According to BLYP, a sheet of WAsBr (+0.5% biaxial strain in its plane) (remark: without LO-TO splitting) has a highest Γ-point phonon frequency of 245 1/cm. According to EAM (force field), TiTa₂Co₉ (P4/mmm) (remark: without LO-TO splitting) has a highest Γ-point phonon frequency of 324 1/cm. At the PBEsol level, rutile TiO₂ (P4₂/mnm) ((001) biaxial strain, ε = -0.5%) (remark: without LO-TO splitting) shows a highest Γ-point phonon frequency of 805 1/cm. In the lab, unstrained TiO2 (rutile, P42/mnm) shows a highest zone-centre phonon of 826 cm⁻¹ (single crystal, B2g mode). According to PBE, CuBr (Pa3̄) (P = 2 GPa) (remark: without LO-TO splitting) has a highest Γ-point phonon frequency of 194 1/cm. Experiment gives CuBr (F-43m) at ambient pressure a highest zone-centre phonon of 135 cm⁻¹ (77 K, inelastic neutron scattering). At the SevenNet-0 (machine-learned potential) level, C7Si5 (Cm) (remark: without LO-TO splitting) shows a highest Γ-point phonon frequency of 1016 1/cm. According to PBE, InF3 (R-3c) (remark: without LO-TO splitting) has a highest Γ-point phonon frequency of 569 1/cm. At the PBEsol level, ordered Cd₀.₅Zn₀.₅S (P3m1) (remark: without LO-TO splitting) shows a highest Γ-point phonon frequency of 325 1/cm. According to PET-OMat-S (machine-learned potential), a freestanding sheet of HfSeTe (+6% equibiaxial in-plane strain) (remark: without LO-TO splitting) has a highest Γ-point phonon frequency of 173 1/cm. At the PBE level, Na6SbBi (P-6m2) (+1% uniaxial strain along [1-100]) (remark: without LO-TO splitting) shows a highest Γ-point phonon frequency of 185 1/cm. At the PBE level, SrPtSb (P6̄m2) (remark: without LO-TO splitting) shows a highest Γ-point phonon frequency of 182 1/cm. According to PBE, NbTaC2 (P4/mmm) (remark: without LO-TO splitting) has a highest Γ-point phonon frequency of 596 1/cm. At the PBEsol level, NiCuAl₂ (P4/mmm) (remark: without LO-TO splitting) shows a highest Γ-point phonon frequency of 357 1/cm. At the SevenNet-l3i5 (machine-learned potential) level, CsRbFCl (P4mm) (remark: without LO-TO splitting) shows a highest Γ-point phonon frequency of 161 1/cm. According to WC, AgGa (Pm3̄m) (remark: without LO-TO splitting) has a highest Γ-point phonon frequency of 120 1/cm. According to optB88-vdW, SrGa₂ (P6/mmm) ([11̄00] axis strained uniaxially by -3%) (remark: without LO-TO splitting) has a highest Γ-point phonon frequency of 240 1/cm. According to rVV10, SnSe (Cmcm) ([100] axis strained uniaxially by -1%) (remark: without LO-TO splitting) has a highest Γ-point phonon frequency of 154 1/cm. According to revPBE, AuCu₂ (P3̄m1) ([0001] axis strained uniaxially by -3%) (remark: without LO-TO splitting) has a highest Γ-point phonon frequency of 234 1/cm. At the r2SCAN+rVV10 level, ordered CuIn₀.₅Al₀.₅O₂ (P3̄m1) (remark: without LO-TO splitting) shows a highest Γ-point phonon frequency of 769 1/cm. At the PET-OMat-S (machine-learned potential) level, Pb5S2Se3 (R-3m) (remark: without LO-TO splitting) shows a highest Γ-point phonon frequency of 215 1/cm. At the PET-OMat-S (machine-learned potential) level, InGeSbTe4 (I-4m2) (remark: without LO-TO splitting) shows a highest Γ-point phonon frequency of 119 1/cm. According to PBE+D3, Se (P3₁21) (remark: without LO-TO splitting) has a highest Γ-point phonon frequency of 207 1/cm. In the lab, it shows a highest zone-centre phonon of 237 cm⁻¹ (Raman-active A1 mode). At the PET-OMat-S (machine-learned potential) level, Hg₃S₂Se (P31m) (remark: without LO-TO splitting) shows a highest Γ-point phonon frequency of 248 1/cm. According to PET-OMAD-S (machine-learned potential), a freestanding sheet of GeP (+0.75% equibiaxial in-plane strain) (remark: without LO-TO splitting) has a highest Γ-point phonon frequency of 382 1/cm. At the PET-OMat-S (machine-learned potential) level, ordered Sn₀.₂₅Si₀.₅Ge₀.₂₅O₂ (C2) (remark: without LO-TO splitting) shows a highest Γ-point phonon frequency of 1060 1/cm.